Formula; Symmetry; System; Method; Result; observed
Ta6FeBi2; P-62m; -; r2SCAN+rVV10; average volume per atom 18.7 Å3/atom; -
MoCu3Co2; P-6m2; -; DFT-r2SCAN; magnetic moment per atom 0.62 μB per atom; -
Cu3Ti-type Cu3Sn; -; +2.4% uniaxial strain along [010]; PET-OMAD-S (machine-learned potential); average volume per atom 13.9 Å3/atom; unstrained Cu3Sn (Pmmn): volume 14.05 Å³/atom (diffraction)
Nb3TeS5; P31m, no. 157; -; DFT (LDA); DOS near E_F (about ±0.2 eV) 0.618 states/eV per atom; -